crystal & space group & system & functional & remark & cell volume per atom [A^3/atom] & measured \\
\hline
Al3NP2 & P3m1, no. 156 & - & PBEsol & - & 17 & - \\
Co4HfNbSi4 & Cmmm, no. 65 & +1.6% strain applied along the [100] axis & PBEsol & - & 13 & - \\
Mn4Zn3GaSi4 & Amm2, no. 38 & - & HSE06 & doubtful & 16 & - \\
Zr2TiAg & P4/mmm, no. 123 & - & HSE06 & - & 20 & - \\
WAl & Fd-3m & - & AM05 & - & 15 & - \\
Ba4ZnCd & Cmmm & -3% biaxial strain in the (001) plane & r²SCAN+SOC & - & 44 & - \\
Mg2PtRhCu4 & I4/mmm, no. 139 & - & HSE06 & - & 14 & - \\
ZrMoSi6 & P4/mmm, no. 123 & - & MACE-MPA-0 (machine-learned potential) & - & 15 & - \\
Sc3SiTe2 & C2/m, no. 12 & - & HISS & - & 24 & - \\
Hg2AsI2 & P-1, no. 2 & - & PET-MAD-S 1.6+D3(BJ) (machine-learned potential) & - & 33 & - \\
orthorhombic silicon(IV) sulfide & - & +1.5% strain applied along the [100] axis & PBEsol+D3(BJ) & doubtful: it relaxed to a cell whose proportions differ from the given one's by over 8% & 22 & unstrained SiS2 (Ibam): volume 24.65 Å³/atom (diffraction) \\
Na2InPS4 & I-42m, no. 121 & - & PBEsol & - & 24 & - \\
Sn4Ge7Si & P3m1, no. 156 & -3% isotropic strain within the (0001) plane & GFN1-xTB (tight binding) & - & 26 & - \\
NbTiCN & P-6m2, no. 187 & - & LAK & - & 11 & - \\
HgSe & C2 & - & MACE-MPA-0+D3(BJ) (machine-learned potential) & - & 26 & HgSe (F-43m): volume 28.07 Å³/atom (diffraction) \\
Sr2PdPtH8 & C2/m, no. 12 & - & PBEsol & - & 12 & - \\